Computed values

DFT-HSE06 predicts that TiRhAg [C2/c] has a formation energy per atom of -0.42 eV per atom.
DFT-r2SCAN predicts that MgZnTe2 [P-4m2] (1 + 1 superlattice) has a crystal density of 4.596 g/cm^3, an average nearest-neighbour interatomic distance of 2.699 angstrom, a lattice parameter along the a axis of 4.432 angstrom, a c-axis lattice parameter of 6.343 angstrom, an average distance between Zn and its 4 nearest neighbours of 2.671 angstrom and an average distance between Mg and its 4 nearest neighbours of 2.781 angstrom.
DFT-r2SCAN gives Mg5SSeTe3 [R3m] a lattice parameter along the a axis of 4.377 angstrom, a c-axis lattice parameter of 53.93 angstrom, a crystal density of 3.425 g/cm^3, an average nearest-neighbour interatomic distance of 2.625 angstrom, a distance from sulfur to the closest atom in its first coordination shell of 2.444 angstrom and a distance from S to its farthest first-shell neighbor of 2.603 angstrom.
MACE-MPA-0 (machine-learned potential) predicts that orthorhombic SrIrRh [Imma, #74] has a Voigt–Reuss–Hill shear modulus of 52.73 GPa, a Young's modulus (Voigt–Reuss–Hill average) of 138.8 GPa, a νH of 0.316, an aggregate compressional wave velocity VP of 4.241 km/s, a transverse acoustic velocity vT in polycrystalline form of 2.201 km/s and a θD from elastic constants of 272.7 K.
DFT-r2SCAN gives RbTlBa2Cl6 [R3] a min. optical phonon freq. at Γ (imag. as negative) of 42.13 1/cm, a direction-averaged optical dielectric constant of 2.575, an isotropically averaged refractive index n(λ → ∞) of 1.605 and a signed birefringence (nε − nω) of -0.020.
DFT-r2SCAN predicts that monoclinic Sr2ZnCdO2Se2 [Cm, #8] has a total (electronic + ionic) dielectric constant of 10.5.
DFT-PBEsol gives monoclinic BT2 [C2, #5] a volume per atom of 12.5 Å3/atom. When it is measured, the volume is 12.70 Å³/atom (293 K, diffraction).
DFT-PBEsol gives AgLi2PS4 [I-42m] a θD from elastic constants of 271.9 K.
DFT-r2SCAN predicts that monoclinic ZnInGa3 [Cm, #8] (remark: without LO-TO splitting) has a highest-frequency Γ mode without LO–TO splitting of 222 1/cm.
DFT (LDA) predicts that trigonal Si3C [P-3m1, #164] has a min. optical phonon freq. at Γ (imag. as negative) of 97.07 1/cm.
DFT-HSE06 gives CsKIn2O2 [Cm] (+2.4% shear strain between [001] and [010]) a computed smallest direct gap of 1.935 eV, an E(ε) − E(0) of 0.793 meV atom⁻¹ and a shear stress τ of 0.374 GPa.
r2SCAN+SOC gives orthorhombic TaAu [Cmme, #67] an electronic DOS in a window of about ±0.2 eV centered on the Fermi energy of 0.684 states/eV per atom and an average electron speed at the Fermi level of 4.887 10⁵ m/s.
vdW-DF-C09 predicts that monoclinic Zr4S5Se3 [Pm, #6] has a hole effective mass (harmonic mean over directions) of 0.692 m₀.
DFT-HSE06 gives MgLaCuZn [Imm2] a volume per atom of 21.6 Å3/atom.
PET-MAD-S 1.6+D3(BJ) (machine-learned potential) gives cubic strontium monoaluminate [Fd-3m, #227] a bulk modulus B0 of 162 GPa.
rigid-ion Morse (force field) predicts that rhombohedral MnZnSn2O6 [R3, #146] has a volume per atom of 11.7 Å3/atom.
RPA@r2SCAN gives hexagonal LiZrNO [P-6m2, #187] a formation energy per atom of -2.17 eV per atom.
DFT-r2SCAN gives hexagonal Al5C3N [P63mc, #186] (-1% (0001) biaxial strain) a min. optical phonon freq. at Γ (imag. as negative) of 84.34 1/cm, a direction-averaged optical dielectric constant of 6.423 and an isotropically averaged refractive index n(λ → ∞) of 2.534.
DD-r2SCANH gives cubic LiCuSe [F-43m, #216] (constrained to the LiCuS lattice) a computed smallest direct gap of 2.220 eV.
MACE-MPA-0+D3(BJ) (machine-learned potential) gives KMg4Sb3 [R-3m] (+1% biaxial strain in the (0001) plane) a min. optical phonon freq. at Γ (imag. as negative) of 51.95 1/cm.
DFT-r2SCAN predicts that orthorhombic NbW2Mo9 [Immm, #71] has an electronic DOS in a window of about ±0.4 eV centered on the Fermi energy of 0.535 states/eV per atom, a highest Γ-point phonon frequency of the simulation cell of 270.6 1/cm and a mixing energy relative to NbMo3 and WMo3 in the Immm structure of -4.521 meV atom⁻¹.
DFT-PBEsol predicts that tetragonal Cs2TeI4Cl2 [I4/mmm, #139] has a highest Γ-point phonon frequency of the simulation cell of 246.5 1/cm.
DFT-PBEsol predicts that tetragonal Sc4TiNbIn6 [I4/mmm, #139] (remark: doubtful: two programs disagree under PBEsol) has a net spin moment of 0.15 Bohr magnetons per atom.
PET-OMAD-S (machine-learned potential) gives cubic LiMgPtSn [F-43m, #216] an aggregate compressional wave velocity VP of 4.052 km/s, a transverse acoustic velocity vT in polycrystalline form of 2.122 km/s and a θD from elastic constants of 277.6 K.